Simulation summary

crystal  space group  lab value  method  remark  result
BaSrYBiO<sub>6</sub>  No. 216  -  HSE06  -  computed minimum vertical gap between the valence and conduction bands 3.97 eV; computed E<sub>g</sub> (with SOC) 4.00 eV; computed minimum direct band gap with spin-orbit coupling 4.00 eV
Li<sub>2</sub>Ag<sub>4</sub>P<sub>6</sub>O<sub>18</sub>·2H<sub>2</sub>O  No. 2  -  r²SCAN  -  E above hull 15 meV/atom; atomisation energy per atom 4.61 eV per atom; density 3.68 g cm⁻³
SrGeSe<sub>2</sub>  No. 15  -  r2SCAN+rVV10  -  mean net atomic charge of Sr from Bader analysis 1.50 e; mean net atomic charge of Ge from Bader analysis 0.70 e; mean net atomic charge of Se from Bader analysis -1.10 e
CaYCo<sub>2</sub>Si<sub>4</sub>  No. 38  -  r²SCAN  -  reflectance at a wavelength of 450 nm 41 %; reflectance at a wavelength of 550 nm 36 %; reflectance at a wavelength of 633 nm 45 %; reflectance at a wavelength of 650 nm 46 %
CsGdTe<sub>2</sub>  No. 166  -  r2SCAN+rVV10  -  in-plane (ab) hole effective mass 0.44 m₀; m<sub>h</sub>* along c 3.0 m₀
C<sub>14</sub>H<sub>16</sub>CuF<sub>6</sub>N<sub>8</sub>O<sub>6</sub>S<sub>2</sub>  No. 2  -  r2SCAN+rVV10  -  Cu atomic magnetic moment μ(Cu) 0.68 μB
Zn<sub>3</sub>MnSe<sub>4</sub>  No. 215  -  r²SCAN  -  zz component of the Zn electric-field-gradient tensor in its principal axis system -0.71 ×10²¹ V/m²; quadrupole asymmetry parameter for zinc 0.00; magnitude of e²qQ/h at the Zn site 2.10 MHz; highest nuclear quadrupole resonance frequency of zinc 0.629 MHz; zz component of the Mn electric-field-gradient tensor in its principal axis system 0.029 ×10²¹ V/m²; quadrupole asymmetry parameter for manganese 0.00
Ba(NO<sub>3</sub>)Cl  No. 62  -  r²SCAN  -  zz component of the Ba electric-field-gradient tensor in its principal axis system 4.27 ×10²¹ V/m²; quadrupole asymmetry parameter for barium 0.68; magnitude of e²qQ/h at the Ba site 24.4 MHz; highest nuclear quadrupole resonance frequency of barium 13.1 MHz; zz component of the N electric-field-gradient tensor in its principal axis system -0.39 ×10²¹ V/m²; quadrupole asymmetry parameter for nitrogen 0.33
Cs<sub>2</sub>Pr<sub>2</sub>ThTe<sub>6</sub>  No. 12  -  r2SCAN+rVV10  4f levels left out  computed bandgap 1.72 eV
Ru<sub>2</sub>Ir  No. 8  -  r²SCAN  -  product of resistivity and electron mean free path along the least favourable axis 7.05 ×10⁻¹⁶ Ω m²
FeCuSb  No. 129  -  r²SCAN  -  bulk modulus B<sub>0</sub> 106 GPa
Ba<sub>3</sub>As<sub>2</sub>S<sub>8</sub>  No. 166  -  r2SCAN+rVV10  -  d<sub>NN</sub>(As–S) 2.14 Å; d<sub>NN</sub>(Ba–S) 3.04 Å
Pd<sub>2</sub>Zn<sub>5</sub>  No. 127  -  r²SCAN  -  ε<sub>2</sub> at 3 eV excluding the intraband (Drude) term 10; ε<sub>2</sub> at 5 eV excluding the intraband (Drude) term 6.4
LaTa<sub>2</sub>Al<sub>4</sub>  No. 139  -  r²SCAN  -  NN Al–Al separation 2.71 Å; NN Ta–Ta separation 2.75 Å; d<sub>NN</sub>(La–Al) 3.04 Å
Li<sub>2</sub>CoOF<sub>3</sub>  No. 76  -  r2SCAN+U  -  zz component of the Co electric-field-gradient tensor in its principal axis system 10.5 ×10²¹ V/m²; quadrupole asymmetry parameter for cobalt 0.58; magnitude of e²qQ/h at the Co site 106 MHz; highest nuclear quadrupole resonance frequency of cobalt 22.0 MHz; zz component of the O electric-field-gradient tensor in its principal axis system 3.37 ×10²¹ V/m²; quadrupole asymmetry parameter for oxygen 0.54
Co  Im-3m  Co (P63/mmc): plasma energy = 3.97 eV (Drude fit by eye to infrared optical constants), product of resistivity and mean free path = 12.2 10⁻¹⁶ Ω m² (film, by Fuchs' model, Fuchs-Sondheimer fit of resistivity against thickness)  r²SCAN  -  Drude plasma energy ħΩ_p 8.86 eV; v<sub>F</sub>,rms 5.98 ×10⁵ m/s; interconnect figure of merit ρλ 4.39 ×10⁻¹⁶ Ω m²; current spin polarisation P 25 %